compound & space group & theory & calculated band gap [eV] & expt. \\
\hline
KTaF6 & R-3 & hybrid DFT (HSE06) & 8.55 & - \\
CaZn(CO3)2 & R-3 & an optimally tuned hybrid with spin-orbit coupling & 7.98 & - \\
NaW2O6 & P4/mmm & hybrid DFT (HSE06) & 0.00 & - \\
AgAu3S2 & R-3m & hybrid DFT (HSE06) & 2.45 & - \\
La$_{2}$PBr$_{2}$ & P$\bar{3}$m1, no. 164 & r2SCAN+rVV10 & 0.00 & - \\
PtCOCl$_{2}$ & P$\bar{1}$, no. 2 & r2SCAN+rVV10 & 2.54 & - \\
TaNiBe & Cmcm & DFT (r2SCAN) & 0.00 & - \\
gallium hafnium tantalum oxide (GaHfTaO$_{6}$) & P312, no. 149 & DD-r2SCANH with spin-orbit coupling & 5.36 & - \\
BaSO$_{4}$ & F$\bar{4}$3m, no. 216 & DD-r2SCANH with spin-orbit coupling & 8.28 & - \\
cesium potassium lutetium oxide (CsK$_{2}$Lu$_{3}$O$_{6}$) & C2/m, no. 12 & an optimally tuned hybrid with spin-orbit coupling & 5.57 & - \\
SrBC2Cl & P1 & hybrid DFT (HSE06) & 0.66 & - \\
benitoite-type BaZrSi$_{3}$O$_{9}$ & - & hybrid DFT (HSE06) & 6.52 & - \\
LaGdAgSbTe$_{2}$ & Cmcm, no. 63 & DFT (r2SCAN) & 0.27 & - \\
cesium rubidium telluride (Cs$_{2}$RbTe$_{2}$) & C2/m, no. 12 & hybrid DFT (HSE06) & 1.49 & - \\
barium titanium sulfide (BaTiS$_{3}$) & P6$_{3}$mc, no. 186 & hybrid DFT (HSE06) & 0.62 & BaTiS3 (quasi-1D hexagonal, P63cm): band gap = 0.28 eV (optical absorption) \\
Rb$_{2}$CuAsSe$_{4}$ & Fddd, no. 70 & hybrid DFT (HSE06) & 1.35 & - \\